Calculated properties

Task: estimate the HISS result for the (10-10) MgNi4Ga3 surface in R-3m (d_slab = 5.9 Å).
Answer: calculated band gap 0.00 eV

Q: What does DFT (r2SCAN) give for the (101) CaHf4Zn5 surface in P4/mmm (d_slab = 13.0 Å)?
A: The calculated band gap is 0.00 eV.

Task: estimate the DFT (PBEsol) result for a (11-20) slab of RhPd (approximately 10 Å thick, with Li on the outermost Pd sites).
Answer: mean distance to the nearest neighbour 2.604 Å, height between the outermost atoms 8.308 Å and distance from a replaced site to the nearest atom of the rest of the film 2.609 Å

Task: estimate the hybrid DFT (HSE06) result for the (11-20) surface of ZrFeSb in P63mc (10.8 Å film).
Answer: density of states within about 0.2 eV of the Fermi level 0.410 states/eV per atom, spin polarisation near the Fermi level 2.54 % and largest spin moment on one atom 3.012 μB

Q: What does HSE03 give for Pb2HgO2Cl2 in C2/m?
A: The calculated smallest direct gap is 3.135 eV.

Q: What does DFT (PBEsol) give for Sr4IrO6 in R-3c?
A: The magnetic moment is 0.09 μB per atom.

Q: What does DFT-LDA give for a neutral silver vacancy defect (Vac_Ag) (4-fold site) in Ag5F3Br2 in C2/m (30-atom supercell)?
A: The calculated gap between filled and empty levels is 0.000 eV.

Q: What does hybrid DFT (HSE06) give for the (010) Rh2O3(II)-type gallia surface (d_slab = 10.0 Å)?
A: The mean distance to the nearest neighbour is 1.904 Å, the distance between the film's outermost nuclei is 9.473 Å and the shortest distance between two atoms is 1.806 Å.

Task: estimate the DFT (r2SCAN) result for ordered ZnS0.875Se0.125 in P-4m2.
Answer: lattice constant a 3.836 Å and lattice constant c 21.68 Å

Task: estimate the DFT (PBEsol) result for Zn substituting for Au in ScCo4Au in F-43m (1 in 4).
Answer: density of states within about 0.4 eV of the Fermi level 1.211 states/eV per atom, spin polarisation near the Fermi level -68.22 %, net spin moment of the cell 21.09 μB and largest spin moment on one atom 1.426 μB

Task: estimate the hybrid DFT (HSE06) result for a neutral lanthanum vacancy defect (Vac_La) in La2Pt4AlGe3 in P-4m2 (30-atom host supercell, chemical potentials taken from the elemental phases) (remark: doubtful: it includes the strain energy of another functional's geometry).
Answer: formation energy 4.80 eV

Q: What does DFT (r2SCAN) give for W substituting for La in delafossite LaCuO2 in R-3m (1 in 8)?
A: The net spin moment of the cell is 3 μB.

Q: What does SG4 give for Pd4Ga3Ge in R3?
A: The density of states within about 0.4 eV of the Fermi level is 0.222 states/eV per atom.

Q: What does vdW-DF2 give for Te substituting for P (4-fold site) in BaCu2P2 in Cmme (1 in 12)?
A: The density of states within about 0.4 eV of the Fermi level is 0.369 states/eV per atom.

Q: What does DFT (PBEsol) give for Ta14SiGe in Cmmm?
A: The density of states within about 0.4 eV of the Fermi level is 0.948 states/eV per atom and the energy of mixing from Ta7Ge and Ta7Si in the I4/mmm structure is 0.226 meV/atom.

Q: What does hybrid DFT (HSE06) give for elemental silicon (Si) in C2/m?
A: The shortest distance between two atoms other than H is 2.336 Å.

Task: estimate the vdW-DF2 result for the (100) Y3Fe2B2N3 surface in I4/mmm (d_slab = 3.4 Å).
Answer: density of states within about 0.2 eV of the Fermi level 0.649 states/eV per atom and largest spin moment on one atom 1.885 μB

Q: What does DFT-LDA give for ordered ZnGeTe0.75Se0.25 in P3m1 (remark: doubtful: the cell and its end members may not have kept one structure)?
A: The energy of mixing from ZnGeTe and ZnGeSe in the P3m1 structure is 9.046 meV/atom.

Task: estimate the DFT (PBEsol) result for RbNaCuP in P21/m.
Answer: lattice constant a 6.137 Å, lattice constant b 5.255 Å, lattice constant c 6.377 Å, density 3.340 g/cm³, mean distance to the nearest neighbour 2.683 Å and β of the conventional cell 101.1 °

Task: estimate the r²SCAN+D4 result for the (100) ordered In0.5Al0.5S surface in I4/mcm (d_slab = 3.9 Å).
Answer: surface energy 0.40 J/m²

Q: What does DFT-LDA give for Ti7Sn4 in R-3m (remark: doubtful: it includes the strain energy of another functional's geometry)?
A: The formation energy is -0.35 eV per atom.

Task: estimate the optPBE-vdW result for Sc4Pd2NiZn in R-3m (remark: doubtful: it includes the strain energy of another functional's geometry).
Answer: formation energy -0.68 eV per atom

Q: What does DFT (PBEsol) give for SrLaNiO4 in Cmcm?
A: The density of states within about 0.4 eV of the Fermi level is 0.202 states/eV per atom.

Q: What does r²SCAN+SOC give for a substitutional niobium impurity at the titanium site (Nb_Ti) in cubic titanium monocarbide (1 of 27 replaced)?
A: The density of states within about 0.4 eV of the Fermi level is 0.146 states/eV per atom.

Task: estimate the DFT (PBEsol) result for Ru substituting for Co (4-fold site) in Co5B2P in Fmmm (1 in 20) (remark: doubtful: it relaxed to a cell whose proportions differ from the given one's by over 8%).
Answer: density of states within about 0.4 eV of the Fermi level 0.937 states/eV per atom, spin polarisation near the Fermi level -21.59 %, net spin moment of the cell 7.647 μB and largest spin moment on one atom 0.669 μB

In experiments on undoped InSe (γ, R3m), the band gap is 1.25 eV (single crystal, 298 K, PL peak energy, exfoliated multilayer flake about 20 nm thick, photoluminescence).
Task: estimate the HSE12 result for a substitutional iridium impurity at the indium site (Ir_In) (site 2 of 2) in gamma-indium(II) selenide in R3m (1 of 14 replaced).
Answer: calculated widest gap near the Fermi level 1.260 eV, calculated gap between filled and empty levels 1.260 eV, net spin moment of the cell 2 μB and largest spin moment on one atom 1.055 μB

Q: What does HISS give for the (110) NaTaN2 surface in I-42d (d_slab = 3.8 Å)?
A: The ionization energy is 4.83 eV.

Experimentally, NbIr (P4/mmm) has a volume of 15.67 Å³/atom (diffraction).
Q: What does DFT (r2SCAN) give for NbIr in Pmma?
A: The volume is 15.9 Å³ per atom.

Q: What does DFT (PBEsol) give for the (010) AgCdAlTe3 surface in Cm (d_slab = 4.4 Å)?
A: The calculated band gap is 1.91 eV.

Task: estimate the hybrid DFT (HSE06) result for ordered PbS0.2Se0.6Te0.2 in Cm.
Answer: shortest distance between two atoms 2.988 Å

Q: What does DFT (PBEsol) give for a substitutional copper impurity at the zinc site (Cu_Zn) in MnNi6Zn in P4/mmm (1 of 4 replaced)?
A: The density of states within about 0.4 eV of the Fermi level is 1.226 states/eV per atom, the spin polarisation near the Fermi level is -6.87 %, the net spin moment of the cell is 22.22 μB and the largest spin moment on one atom is 2.969 μB.

Q: What does hybrid DFT (HSE06) give for K2ScInO4 in P2/m?
A: The lattice constant a is 5.657 Å, the lattice constant b is 3.256 Å and the lattice constant c is 6.415 Å.